DFT results

| formula | symmetry | method | remark | result | experimental value |
|---|---|---|---|---|---|
| NaHfO(PO4) | C2/c | DFT (r2SCAN) | - | computed direct band gap 5.20 eV; computed energy gap including spin-orbit interaction 5.15 eV | - |
| KUO2(CO3) | No. 194 | r2SCAN+U | - | computed direct band gap 1.90 eV; computed energy gap including spin-orbit interaction 1.56 eV | - |
| YAlSe3 | Cm | hybrid DFT (HSE06) | - | computed direct band gap 2.07 eV; computed energy gap including spin-orbit interaction 1.97 eV | - |
| Ba2SrTe3 | No. 164 | hybrid DFT (HSE06) | - | computed direct band gap 2.84 eV; computed energy gap including spin-orbit interaction 2.01 eV; computed min. direct gap (incl. SOC) 2.56 eV | - |
| zinc blende BP | No. 216 | GW (G0W0@r2SCAN) | - | computed direct band gap 4.52 eV; quasiparticle renormalization factor Z at the VBM 0.80; Z factor at the conduction band edge 0.81 | BP (F-43m): smallest direct gap = 4.25 eV (film, photo- and electroreflectance) |
| Na2LiP | No. 194 | DFT (r2SCAN) | - | computed direct band gap 1.39 eV | - |
| Na2LiCuF6 | P21/c | hybrid DFT (HSE06) | - | computed direct band gap 4.19 eV | - |
| Na2LiUSe4 | No. 69 | hybrid DFT (HSE06) | - | computed direct band gap 1.70 eV | - |
| RaCmF5 | No. 15 | DFT (r2SCAN) | - | computed direct band gap 4.84 eV | - |
| Cs3LiPa3Se8 | No. 166 | r2SCAN+rVV10 | - | computed direct band gap 0.57 eV; computed energy gap including spin-orbit interaction 0.39 eV | - |
| KBa2PuO6 | No. 14 | r2SCAN+U | - | computed direct band gap 2.49 eV; computed energy gap including spin-orbit interaction 1.87 eV | - |
| Cu3I2Cl | Imm2 | hybrid DFT (HSE06) | - | computed direct band gap 2.47 eV; computed energy gap including spin-orbit interaction 2.34 eV; computed min. direct gap (incl. SOC) 2.34 eV | - |
| InAl2CrS6 | No. 15 | hybrid DFT (HSE06) | - | computed direct band gap 2.22 eV | - |
| FeIBr | No. 2 | r2SCAN+U+rVV10 | - | computed direct band gap 2.31 eV; computed energy gap including spin-orbit interaction 2.26 eV | - |
| C22H8F8 | No. 2 | hybrid DFT (HSE06) | - | computed direct band gap 3.43 eV; computed energy gap including spin-orbit interaction 3.43 eV | - |
| C14H8Mn2N12W | No. 2 | hybrid DFT (HSE06) | - | computed direct band gap 3.13 eV; computed energy gap including spin-orbit interaction 3.07 eV | - |
| SrCoN3 | C2/m | hybrid DFT (HSE06) | - | computed direct band gap 2.00 eV | - |
| Co(PF6)2 | No. 2 | hybrid DFT (HSE06) | - | computed direct band gap 5.35 eV | - |
| Cs3Tl(SO4)2 | No. 164 | hybrid DFT (HSE06) | - | computed direct band gap 5.97 eV; computed energy gap including spin-orbit interaction 5.30 eV; computed min. direct gap (incl. SOC) 5.52 eV | - |
| MgCr2F12 | No. 2 | hybrid DFT (HSE06) | - | computed direct band gap 2.69 eV | - |
| K4RuO4 | No. 87 | hybrid DFT (HSE06) | - | computed direct band gap 2.21 eV | - |
| Ba2CmO4 | No. 55 | hybrid DFT (HSE06) | - | computed direct band gap 1.88 eV | - |
| C8H2O4Cl4 | No. 14 | r2SCAN+rVV10 | - | computed direct band gap 3.45 eV | - |
| CaSn(H2PO2)6 | No. 148 | hybrid DFT (HSE06) | - | computed direct band gap 6.26 eV; computed energy gap including spin-orbit interaction 6.12 eV; computed min. direct gap (incl. SOC) 6.27 eV | - |
| SrFe2F6 | No. 12 | hybrid DFT (HSE06) | - | computed direct band gap 3.62 eV | - |
| Tm2GeI2 | No. 166 | hybrid DFT (HSE06) | 4f levels left out | computed direct band gap 1.05 eV; computed energy gap including spin-orbit interaction 0.42 eV; computed min. direct gap (incl. SOC) 1.03 eV | - |
| Ba2TeS | No. 194 | hybrid DFT (HSE06) | - | computed direct band gap 2.70 eV; computed energy gap including spin-orbit interaction 2.05 eV; computed min. direct gap (incl. SOC) 2.60 eV | - |
| Rb2ZnCrS4 | No. 70 | r2SCAN+rVV10 | - | computed direct band gap 1.32 eV | - |
| NaBN2H6 | No. 14 | GW (G0W0@r2SCAN) | - | computed direct band gap 7.77 eV; quasiparticle renormalization factor Z at the VBM 0.81; Z factor at the conduction band edge 0.86 | - |
| CuMoSbO6 | P42nm | hybrid DFT (HSE06) | - | computed direct band gap 2.23 eV | - |